First-principles data

crystal; space group; expt.; method; result
orthorhombic MnP; Pnma; density = 5.776 g/cm³ (X-ray); r²SCAN; "density 5.78 g/cm³; energy above competing phases -54 meV/atom; cohesive energy 3.87 eV/atom; states at Fermi level 0.47 per eV per atom"
LiCl; P63mc; LiCl (Fm-3m): volume = 17.00 Å³/atom (diffraction); r²SCAN; volume 20 Å³/atom
alpha-chromium sesquioxide; -; ordered moment = 2.8 μB (for Cr, 4.2 K); r²SCAN; "largest atomic moment 2.35 μB; magnetisation 0.00 T; lead of parallel spins over the best other order -73 meV per magnetic atom"
Mn6CrO7; #119; -; r²SCAN; formation energy -1.9 eV/atom